First-principles data

| Compound | Space group | System | Theory | Remark | Result | expt. |
|---|---|---|---|---|---|---|
| CoPd₃ | P4/nmm, no. 129 | in the unit cell of CoNi₃ | PET-OMat-S (machine-learned potential) | - | bulk elastic modulus 649 GPa | - |
| C₄H₁₂I₄N₂ | P-1, no. 2 | P = 3 GPa | r²SCAN+D3(BJ) | - | volume 12.4 Å³/atom | C4H12I4N2 (P-1) at ambient pressure: volume = 14.74 Å³/atom (295 K, diffraction) |
| PuPt2Si2 | P4/nmm | - | HSE06 | not the ground state | magnetization M 1.08 μ_B/atom | - |
| wurtzite MgTe | P6₃mc, no. 186 | - | MS0 | - | volume 34.0 Å³/atom | volume = 33.00 Å³/atom (diffraction) |
| Sb₂S₂Se | R-3m, no. 166 | - | PET-OMat-S+D3(BJ) (machine-learned potential) | without LO-TO splitting | highest phonon wavenumber at q = 0 (without LO–TO splitting) 278 cm-1 | - |
| FePt₄Ni₄ | I4/mmm, no. 139 | - | PBEsol | - | N(E) within ~0.2 eV of EF 0.960 states/eV per atom; spin polarization near the Fermi level -26.56 %; largest local spin magnetic moment μ_spin 2.964 μB | - |
| Sr₃Tl | P4/mmm, no. 123 | - | TM | - | volume 43.2 Å³/atom | - |
| Li4CrFe3O8 | P2/m | -2.4% biaxial strain in the (001) plane | CHGNet 0.3.0 (machine-learned potential) | - | volume 9.1 Å³/atom | - |
| Au₂Ga₂S₃Se | R3m, no. 160 | - | r²SCAN+D3(BJ) | - | volume 23.7 Å³/atom | - |
| TaIr2 | Fd-3m | - | HSE06 | doubtful: it includes the strain energy of another functional's geometry | formation energy per atom -0.27 eV/atom | - |
| Be₂Zn₃SSe₄ | R3m, no. 160 | - | MACE-MPA-0 (machine-learned potential) | - | Voigt–Reuss–Hill shear modulus 30.75 GPa; VRH Young's modulus 79.66 GPa; stiffness matrix element C11 107.2 GPa; stiffness matrix element C12 46.56 GPa; stiffness matrix element C13 35.11 GPa; stiffness matrix element C33 136.9 GPa | - |
| ZnCu2In2S5 | P1 | - | PET-OMAD-S (machine-learned potential) | - | Voigt–Reuss–Hill shear modulus 25.40 GPa; VRH Young's modulus 68.14 GPa; Poisson's ratio (Hill) 0.341; polycrystalline longitudinal sound velocity 4.723 km s⁻¹; transverse elastic wave velocity in the polycrystal 2.319 km s⁻¹; Debye characteristic temperature from elastic data 283.4 K | - |
| ZrAuGa | P-6m2 | - | r2SCAN | - | volume 18.5 Å³/atom | - |
| ordered Ru₂Si₁.₅Ge₁.₅ | C222, no. 21 | - | HSEsol | - | theoretical minimum vertical band gap 0.820 eV | - |
| ScGeSbSe₄ | R3m, no. 160 | - | LDA | doubtful: it includes the strain energy of another functional's geometry | formation energy per atom -0.72 eV/atom | - |
| Ag₃SO₄F | P-43m, no. 215 | (001) biaxial strain, ε∥ = -3.6%, ε⊥ = 0 | HLE17 | - | electron band mass 0.50 m_e | - |